First-principles data

When half-Heusler LaPtBi [F-43m] is calculated with PBEsol, the lattice parameter a is 6.866 Å, the ρ_calc is 11.14 g cm⁻³, the average nearest-neighbor distance is 2.973 Å and the mean interatomic distance between bismuth and its 4 nearest neighbouring atoms is 2.973 Å. In the lab, it shows a = 6.867 Å. We ran PBEsol on a Pb-on-Ag substitution in AgHF2 [R-3m] (1 in 8) and found that its lattice parameter a is 3.678 Å, its c is 14.67 Å, its ⟨d⟩ from the doped site to its 6 NNs is 2.451 Å and its relative variation of the volume per atom is 3.190 %.